## cubic Li₂IrGa(110) in No. 216, 10.5 Å film
DFT (PBEsol) results
calculated band gap: 0.0 eV

## Mo4FeCoB4 in P4/m
PBE+D2 results
density of states within about 0.4 eV of the Fermi level: 0.630 states/eV per atom
spin polarisation near the Fermi level: -8.29 %
largest spin moment on one atom: 1.889 μB

## orthorhombic MnVO₄ in No. 65, Ti atom occupying a vanadium lattice site (Ti_V), 12.5% Ti
hybrid DFT (HSE06) results
net spin moment of the cell: 31 μB
largest spin moment on one atom: 2.648 μB

## orthorhombic HfTiN₂(010) in No. 59, 6.6 Å film
DFT-LDA results
remark: doubtful: it includes the strain energy of another functional's geometry
surface energy: 1.9 J/m2

## WMoS2Se2 in Pm
DFT-LDA results
hole mass (harmonic mean over directions): 0.864 m_e

## MnCoNi2 in Pmmm, (110) surface, 8.3 Å film
PW91 results
work function: 4.4 eV

## tetragonal PdGa₅ in No. 140
PW91 results
remark: doubtful
density of states within about 0.4 eV of the Fermi level: 0.248 states/eV per atom

## LiInTe2 in P3m1, neutral In vacancy, 36-atom cell
DFT (PBE) results
mean outward shift of the defect site's first shell of neighbours: -0.385 Å
largest shift of a host atom: 1.509 Å

## tetragonal MgNiH₂ in No. 123, neutral H vacancy (VH), under +1% of biaxial strain in the (001) plane (on the ordered crystal's own axes), 32-atom cell, from the pure elements
DFT (PBEsol) results
formation energy: 0.3 eV

## rhombohedral Ge₃C in No. 160
r2SCAN+D3(BJ) results
density of states within about 0.4 eV of the Fermi level: 0.105 states/eV per atom

## SnPbS2 in P4/mmm
DFT (PBEsol) results
bulk modulus: 62 GPa

## Sb2BiBrI2 in P21, (100) surface, 8.7 Å film
PBE+D4 results
calculated smallest direct gap: 1.190 eV

## tetragonal Cu₂TlTe₂(101) in No. 139, 11.7 Å film
DFT (r2SCAN) results
work function: 5.1 eV

## monoclinic Si₄CGe₃(010) in No. 8, 7.3 Å film
DFT-LDA results
density of states within about 0.2 eV of the Fermi level: 0.204 states/eV per atom

## GeTe in Ibam
rev-vdW-DF2 results
volume: 36 Å³/atom
measured: GeTe (Fm-3m): volume 27.27 Å³/atom (diffraction)

## 3R-moly disulfide, two-dimensional crystal, 4 layers
r2SCAN+D3(BJ)-ATM results
mean electron effective mass: 0.43 m_e

## TiMoSi₂, (100)-oriented film, about 8 Å thick (on the ordered crystal's own axes), with Hf for the outermost Ti
DFT (PBE) results
mean distance to the nearest neighbour: 2.465 Å
height between the outermost atoms: 6.060 Å
distance from a replaced site to the nearest atom of the rest of the film: 2.604 Å

## orthorhombic IrNiCu₂Al₄ in No. 65
DFT (PBE) results
volume: 13 Å³/atom

## L10 NiPt(110) in No. 123, 15.4 Å film
DFT-LDA results
work function: 5.4 eV

## L21 Co₂FeAl(110), 6.0 Å film
DFT (PBEsol) results
mean distance to the nearest neighbour: 2.402 Å
distance between the film's outermost nuclei: 4.249 Å
shortest distance between two atoms: 2.382 Å

## NbWS₄, neutral S vacancy (VS) (next to 2 Nb and 1 W) in a sheet, 36-atom cell
DFT (PBEsol) results
remark: doubtful
work function: 5.8 eV

## matlockite-type BaFI(100), 9.2 Å film
DFT (PBE) results
calculated band gap: 4.2 eV

## trigonal TaGeSi(0001) in No. 153, 13.3 Å film
DFT (PBE) results
density of states within about 0.2 eV of the Fermi level: 0.625 states/eV per atom

## monoclinic AlInGaPSb₂ in No. 4
DFT (r2SCAN) results
lattice constant a: 6.067 Å
lattice constant b: 6.056 Å
lattice constant c: 9.558 Å